Computed values

r²SCAN+U run on CaEu3V4O12 (space group Pm) finished: mean atomic volume = 11.3 Å^3/atom
r²SCAN+rVV10 run on Ni5GaTe2 (space group I4/mmm) finished: R at λ = 450 nm = 59 %, R at λ = 550 nm = 63 %, R at λ = 633 nm = 62 %, R at λ = 650 nm = 62 %
DFT-r2SCAN run on Rh2InP (space group Pmmn) finished: mean atomic volume = 16.3 Å^3/atom
DFT-r2SCAN run on NdCoSi3 (space group I4mm) finished: stiffness matrix element C11 = 221 GPa, stiffness matrix element C12 = 71.0 GPa, stiffness matrix element C13 = 77.1 GPa, stiffness matrix element C33 = 244 GPa, stiffness matrix element C44 = 78.0 GPa, stiffness matrix element C66 = 73.6 GPa
DFT-r2SCAN run on BaAu6Ga (space group R-3m) finished: partial DOS of Ba 5d states at E_F per eV and Ba atom = 0.25, partial DOS of Au 5d states at E_F per eV and Au atom = 0.049, partial DOS of Ga 4s states at E_F per eV and Ga atom = 0.075, partial DOS of Ga 4p states at E_F per eV and Ga atom = 0.31
DFT-r2SCAN run on SnNb3S6 (space group P6_322) finished: shear modulus μ = 44.1 GPa, E-modulus = 108 GPa, Poisson ratio = 0.22, mass density = 4.60 g/cc, K = 61.0 GPa, universal elastic anisotropy index = 0.79 [expt.: SnNb3S6 (hexagonal, Sn-intercalated NbS2): density = 4.707 g/cm³ (calculated from X-ray cell)]
DFT-r2SCAN run on Ca2IrCu3Ge4 (space group P-4m2) finished: Fermi-level density of states g(E_F) in the presence of SOC = 0.36 per eV per atom
DFT-r2SCAN run on Mg6Pd10Cu (space group P-31m) finished: mean atomic volume = 15.5 Å^3/atom
DFT-r2SCAN run on Pd15InBi4 (space group P4/mmm) finished: calculated band gap = 0.00 eV
DFT-r2SCAN run on Ba3Pt7Ag2 (space group R-3m) finished: Fermi-level density of states g(E_F) in the presence of SOC = 0.43 per eV per atom
r²SCAN+rVV10 run on Cs2PbPuSe4 (space group P2/m) finished: mean atomic volume = 34.0 Å^3/atom
DFT-r2SCAN run on NbCoB3 (space group Cmcm) finished: V_zz at the Nb nucleus = -3.52 ×10²¹ V/m², electric field gradient asymmetry η at the niobium nucleus = 0.96, unsigned quadrupole coupling constant (QCC) of Nb = 27.2 MHz, highest pure quadrupole resonance frequency of niobium = 4.18 MHz, V_zz at the Co nucleus = 2.80 ×10²¹ V/m², electric field gradient asymmetry η at the cobalt nucleus = 0.27
DFT-r2SCAN run on MnAl2Ge (space group Cmcm) finished: shear modulus μ = 73.2 GPa, E-modulus = 177 GPa, Poisson ratio = 0.21, mass density = 5.06 g/cc, K = 99.8 GPa, universal elastic anisotropy index = 0.56
DFT-r2SCAN run on Na7PaO6 (space group R3) finished: in-plane (ab) hole effective mass = 5.5 mₑ, hole effective mass along c = 3.5 mₑ
r²SCAN+U shifted to the HSE06 gap run on Ba3MnGe2O8 (space group P-3m1) finished: ordinary-ray index of refraction at a wavelength of 589 nm = 1.87, real part of the refractive index for E ∥ c at 589 nm = 1.93
r²SCAN shifted to the HSE06 gap run on SrGaOsO6 (space group P312) finished: static index of refraction (electronic only) = 2.46, high-frequency dielectric constant = 6.06, index of refraction at 589 nm = 2.14, double refraction at long wavelengths = 0.305, 589 nm birefringence = 0.481, photon energy at which the direct absorption coefficient reaches 1 μm⁻¹ = 1.49 eV
r²SCAN+U run on LaCrO3 (space group Pnma) finished: per-atom electron population of the occupied La(5d) states = 1.1, occupied La 5d band centre relative to the VBM = -3.56 eV, per-atom electron population of the occupied La(4f) states = 0.2, occupied La 4f band centre relative to the VBM = -2.58 eV, per-atom electron population of the occupied Cr(3d) states = 4.1, occupied Cr 3d band centre relative to the VBM = -2.30 eV
r²SCAN+rVV10 run on Hg4I (space group C2/m) finished: small-sphere absorption in water over the 400–700 nm range = 11 μm²/μm³, small-sphere absorption in water over the 700–1350 nm range = 6.3 μm²/μm³
DFT-HSE06 run on Fe3NiSi (space group P2_13) finished: calculated band gap = 0.00 eV
DFT-r2SCAN run on PdAuZnIn (space group F-43m) finished: mean atomic volume = 16.7 Å^3/atom
DFT-r2SCAN run on Ba3Ac2PuN6 (space group C2/m) finished: magnitude of m_s(Pu) with SOC = 2.11 μB, net μ_spin (SOC) = 1.89 μB per formula unit
DFT-r2SCAN run on YCoGe3 (space group Cmmm) finished: Fermi-level density of states = 0.51 per eV per atom
r²SCAN+rVV10 shifted to the HSE06 gap run on ordered GeTe0.75S0.25 (space group P2/c) finished: index of refraction at 589 nm along a principal axis tilted 29° from a = 3.89, refractive index (589 nm, 49° from c) = 4.21, real part of the refractive index for E ∥ b at 589 nm = 4.71
r²SCAN+rVV10 run on AgIn5Se8 (space group C2) finished: mean atomic volume = 28.3 Å^3/atom [expt.: AgIn5Se8 (P-42m): volume = 27.86 Å³/atom (diffraction)]
r²SCAN+rVV10 run on ScZrTe3 (space group C2/m) finished: per-atom electron population of the occupied Te(5p) states = 4.5, E_F-referenced center of mass of the occupied Te 5p partial DOS = -3.45 eV
DFT-r2SCAN run on Zr3Co2RuGa3 (space group P-62m) finished: net magnetic moment μ = 0.00 μB per atom
r²SCAN+rVV10 run on Ag5Br4Cl2 (space group C2/m) finished: V_zz at the Cl nucleus = -5.09 ×10²¹ V/m², electric field gradient asymmetry η at the chlorine nucleus = 0.90, unsigned quadrupole coupling constant (QCC) of Cl = 10.1 MHz, highest pure quadrupole resonance frequency of chlorine = 5.67 MHz
DFT-r2SCAN run on Na2SrCeF8 (space group I-4m2) finished: V_zz at the F nucleus = 3.70 ×10²¹ V/m², electric field gradient asymmetry η at the fluorine nucleus = 0.11
DFT-r2SCAN run on Ba3Ca2Ag4 (space group C2/m) finished: mean Bader charge on barium atoms = 1.05 e, mean Bader charge on calcium atoms = 1.10 e, mean Bader charge on silver atoms = -1.34 e
DFT-r2SCAN run on PtCu3Zn (space group C2/m) finished: small-sphere absorption in water over the 400–700 nm range = 23 μm²/μm³, small-sphere absorption in water over the 700–1350 nm range = 3.5 μm²/μm³
DFT-r2SCAN run on NH4CaCl3 (space group Pmc2_1) finished: density-of-states mass of conduction electrons = 0.45 mₑ, N_C (300 K) = 7.6e+18 cm⁻³, E_CB2 − E_CB1 = 0.49 eV, hole eff. mass = 3.6 mₑ, valence band DOS mass = 8.1 mₑ, effective valence band density of states (300 K) = 5.8e+20 cm⁻³
r²SCAN+U shifted to the HSE06 gap run on Mg3FeO4 (space group P-1) finished: photon energy at which the direct absorption coefficient reaches 1 μm⁻¹ = 3.81 eV, calculated absorption onset relative to the band gap = 0.48 eV, photon energy at which the direct absorption coefficient reaches 10 μm⁻¹ = 3.86 eV, direct optical absorption coefficient α at λ = 589 nm = 0.00 per μm, theoretical maximum power conversion efficiency of a 0.5 μm thick solar cell from direct absorption = 0.3 %